NbCd2Ag [P4/mmm] by mBEEF -> mean density of states in a window of roughly ±0.2 eV centred on E<sub>F</sub> 0.535 states/eV per atom, Fermi-surface average of v<sub>F</sub> 5.488 10⁵ m/s
Ge6STe5 [C2/m] by MACE-MPA-0 (machine-learned potential) -> frequency of the lowest Γ-point optical mode (negative values denote imaginary frequencies) -97.09 cm-1
rhombohedral Zn<sub>2</sub>Ga<sub>3</sub>ScO<sub>8</sub> [R-3m] by B1WC -> computed direct gap E<sub>g</sub>,dir 4.186 eV
orthorhombic ordered Cs<sub>0.5</sub>Rb<sub>0.5</sub>KZnO<sub>2</sub> [Amm2] by GGA-PBEsol -> formation energy from the elements -1.29 eV/atom
cubic Sc<sub>2</sub>NiZn [Fm-3m] by BLYP -> atomic volume 17.9 Å³/atom
hexagonal CsAcSe<sub>2</sub> [P6<sub>3</sub>/mmc] by SevenNet-l3i5+D3(BJ) (machine-learned potential) -> elastic tensor component C<sub>44</sub> 16.58 GPa, transverse wave speed c<sub>T</sub> in a polycrystalline solid 1.560 km s⁻¹, Debye temperature Θ<sub>D</sub> from the average sound velocity 155.8 K
tetragonal La<sub>3</sub>Sn [I4/mmm] by GGA-PBEsol -> frequency of the lowest Γ-point optical mode (negative values denote imaginary frequencies) 64.25 cm-1, phonon resistivity ρ<sub>ph</sub> perpendicular to c at T = 300 K 70.49 uOhm cm, c-axis electron-phonon resistivity at 300 K 76.48 uOhm cm, electron-phonon coupling strength λ 1.235, electron mean free path at 300 K 1.725 nm
rhombohedral CaTiSb<sub>2</sub> [R3m] by PBEsol+DMFT -> largest paramagnetic-state d-shell local moment at long times 0.149 μ_B, max. d-shell μ<sub>inst</sub> 1.555 μ_B, effective mass enhancement 1.174
MgGeO3 [P21/m], +2.4% biaxial strain in the (001) plane by HSE06+BSE -> lowest direct exciton binding energy 0.861 eV, optical gap (lowest bright exciton) 4.286 eV, refractive index n at 589 nm with electron-hole interaction 1.761; vs observed: unstrained MgGeO3 (phase not stated): refractive index = 1.741 (at 589 nm, least principal value)
trigonal Ca<sub>3</sub>Cd<sub>2</sub>Cu<sub>2</sub>As<sub>4</sub> [P-3m1] by HSE06 hybrid DFT -> average electron effective mass 0.09 m_0
zinc-blende HgS, (001)-plane biaxial strain: +1% by LDA (VWN) -> computed band gap 0.00 eV; vs observed: HgS (F-43m): optical gap = 0.54 eV (film, absorption edge from transmission and reflection)
NbV4W [F-43m] by LAK -> mean density of states in a window of roughly ±0.2 eV centred on E<sub>F</sub> 0.378 states/eV per atom